crystal & space group & case & method & remark & calculated band gap [eV] & measured \\
\hline
CdHgS2 & R3m & - & GGA-PBE & doubtful: the gap is so narrow that the bands may be crossed or inverted & 0.1 & - \\
HfVTiN3 & P3m1 & - & GGA-PBE & - & 0.0 & - \\
LaPb$_2$TaO$_6$ & R$\bar{3}$, rhombohedral & strained +2.4% in shear between [11$\bar{2}$0] and [0001] & WC & - & 2.6 & - \\
ScZnAlO$_4$ & R3m, rhombohedral & (0001) biaxial strain, ε = -1.2% & HSE & - & 5.1 & - \\
BiTeCl & P63mc & +1% biaxial strain in the (0001) plane & HSE06@PBE & - & 1.6 & BiTeCl (P63mc): band gap 0.77 eV (an absorption edge that doping may raise slightly, at 5 K, by infrared transmission, on thin flakes) \\
ScH$_2$F & P4/mmm, tetragonal & - & GGA-PBE & - & 2.2 & - \\
strontium hafnate & Amm2, orthorhombic & - & HSE03 & - & 5.0 & SrHfO3 (cubic perovskite, Pm-3m): band gap 6.1 eV \\
ZrSi2-type hafnium digermanide & - & - & LDA (VWN) & - & 0.0 & band gap 0 eV (a metal, no gap) \\
Sr$_3$ZrTi$_2$O$_9$ & P4/mmm, tetragonal & constrained to the Ba$_3$ZrTi$_2$O$_9$ lattice & GGA-PBEsol & - & 1.6 & - \\
Zn$_5$C$_2$Te & P$\bar{6}$2m, hexagonal & -3% biaxial strain in (0001), no Poisson relaxation & BLYP+D3 & - & 0.3 & - \\
Ti$_3$VSi$_8$ & Amm2, orthorhombic & - & SCAN & - & 0.0 & - \\
HfPtSi & F$\bar{4}$3m, cubic & +2% biaxial strain in (110), no Poisson relaxation & PBE0@PBE & - & 1.9 & - \\
TiZrO$_4$ & Pmmn, orthorhombic & constrained to the HfZrO$_4$ lattice & LDA & - & 1.9 & unstrained TiZrO4 (alloy, Pbcn): band gap 3.65 eV (diffuse reflectance at room temperature) \\
In$_4$PSb$_3$ & Pmm2, orthorhombic & - & GGA-PBEsol & - & 0.0 & - \\
WS2 & P63/mmc & +1.5% biaxial strain in the (0001) plane & HSE & - & 1.4 & unstrained WS2 (2H, P63/mmc): band gap 1.35 eV \\
zinc blende germanium carbide & - & (110) biaxial strain, ε = -2.25% & LDA & - & 1.2 & - \\
GdGa$_3$O$_6$ & Cm, monoclinic & - & rSCAN & - & 2.8 & - \\
Hg$_2$Zn$_2$S$_3$Se & P3m1, trigonal & +2.4% biaxial strain in (11$\bar{2}$0), no Poisson relaxation & LDA & - & 0.0 & - \\
Zr$_3$SnO$_8$ & Pm$\bar{3}$m, cubic & - & HSE & - & 2.0 & - \\
Ga$_3$As$_2$Sb & I$\bar{4}$m2, tetragonal & - & r2SCAN+D3(BJ) & - & 0.5 & - \\
YSc$_3$Al$_2$N$_6$ & P3m1, trigonal & P3m1-ordered, unlike-pair fraction 17% & revTPSS & - & 0.2 & - \\
Fe2GaN3 & Imm2 & +2.4% biaxial strain in the (100) plane, other dimensions held & r²SCAN & - & 0.0 & - \\
strontium peroxide & I4$_1$/amd, tetragonal & - & revPBE & - & 0.0 & - \\
CaPbRu$_2$O$_6$ & I$\bar{4}$2m, tetragonal & - & GGA-PBE & - & 0.0 & - \\
Zn$_2$GeSiN$_4$ & Pc, monoclinic & +2.25% biaxial strain in (001), no Poisson relaxation & HSE06@PBE & - & 3.8 & - \\
mercury chromium sulfide & Fd$\bar{3}$m, cubic & under uniaxial strain of +1% in the [001] direction & GGA-PBEsol & - & 0.0 & unstrained HgCr2S4 (Fd-3m): optical gap 1.4 eV (optical absorption edge) \\
Ge4SSe2Te & Pm & +3% uniaxial strain along [010] & HSE06@PBE & - & 0.9 & - \\
SrZn2P2 & P-3m1 & +1.5% shear strain between [11-20] and [0001] & HSE06@PBE & - & 1.5 & unstrained SrZn2P2 (P-3m1): band gap 1.7 eV (powder, diffuse reflectance) \\
Cd3Be3SSe5 & P3m1 & -4.5% biaxial strain in the (0001) plane, other dimensions held & PBEsol+D3 & - & 0.7 & - \\
WMoN$_2$ & P$\bar{6}$m2, hexagonal & - & RPBE & - & 0.0 & - \\
tetragonal germanium disulfide & I$\bar{4}$2d, tetragonal & - & HSE & - & 3.3 & GeS2 (phase not stated): band gap 3.4 eV \\
potassium hexabromoselenate & Fm$\bar{3}$m, cubic & under uniaxial strain of -1% in the [110] direction & PBEsol+D3(BJ) & - & 1.1 & - \\